Calculated properties

Be2 Cd1 N2 (space group P-3m1, trigonal)
functional: PET-MAD-S 1.6 (machine-learned potential)
G_Hill: 81.72 GPa
aggregate Young's modulus Y (VRH): 213.5 GPa
elastic constant C11: 324.6 GPa
elastic constant C12: 84.65 GPa
elastic constant C13: 123.1 GPa
elastic constant C33: 345.8 GPa

Pb1 Pt3 S4 (space group Pmmm, orthorhombic)
functional: LDA
density of electronic states g(E) within roughly 0.2 eV on either side of the Fermi level: 0.410 states/eV per atom

B2 Ti1 (space group P6/mmm, hexagonal), at 16 GPa
functional: r2SCAN
cell volume per atom: 8 Å³/atom
experiment: B2 Ti1 (P6/mmm) at ambient pressure: volume 8.59 Å³/atom (diffraction)

In2Ga3NAs4 (space group R3m)
functional: SevenNet-l3i5+D3(BJ) (machine-learned potential)
softest optical mode frequency at q = 0 (negative if unstable): 27.58 cm⁻¹

BaAl2ZrO6 (space group P4/mmm)
functional: PBEsol
density: 6.057 g/cm³
average nearest-neighbor distance ⟨d_NN⟩: 1.994 Å
a-axis lattice constant: 3.734 Å
length of lattice vector c: 7.442 Å
⟨d⟩ from the Ba site to its 12 NNs: 2.773 Å

Co1 Hf1 La2 O6 (space group Fm-3m, cubic), on the lattice of La2CoTiO6
functional: r2SCAN
density of electronic states g(E) within roughly 0.2 eV on either side of the Fermi level: 0.271 states/eV per atom
spin polarization ratio near the Fermi energy: 90.36 %
max. atomic spin moment m_s: 0.966 μ_B

Se2 Sn1 (space group I-42d, tetragonal), on the lattice of GeSe2
functional: PBE
K_0: 21 GPa

Mo1 Pb2 (space group P6_222, hexagonal)
functional: PBEsol
cell volume per atom: 21 Å³/atom